| crystal | symmetry | measured | method | result |
|---|---|---|---|---|
| alpha-lithium metaborate | - | optical gap 7.56 eV (vacuum-UV transmission cutoff) | hybrid DFT (HSE06) | theoretical minimum direct energy gap 7.41 eV |
| Sr2Sn | Fm-3m | - | r2SCAN+rVV10 | theoretical minimum direct energy gap 0.66 eV |
| Yb₃Hf₂O₇ | Cmc2₁, #36 | - | hybrid DFT (HSE06) | theoretical minimum direct energy gap 2.19 eV; theoretical band gap with SOC 1.63 eV; theoretical density 10.04 g cm⁻³; energy relative to the most stable decomposition products 11 meV per atom |
| Sr2HfGeO6 | I4/m | - | hybrid DFT (HSE06) | theoretical minimum direct energy gap 6.41 eV |
| ordered In₀.₅Ga₀.₅S | Pmn2₁, #31 | - | hybrid DFT (HSE06) | theoretical minimum direct energy gap 2.84 eV |
| Li4CO4 | Cmcm | - | hybrid DFT (HSE06) | theoretical minimum direct energy gap 8.03 eV |
| Ba2ZnWO6 | Fm-3m | - | r2SCANh | theoretical minimum direct energy gap 4.40 eV; theoretical band gap with SOC 4.23 eV; theoretical density 7.72 g cm⁻³; energy relative to the most stable decomposition products -18 meV per atom |
| Cs₂NaGaBr₆ | Fm3̄m, #225 | - | hybrid DFT (HSE06) | theoretical minimum direct energy gap 2.68 eV |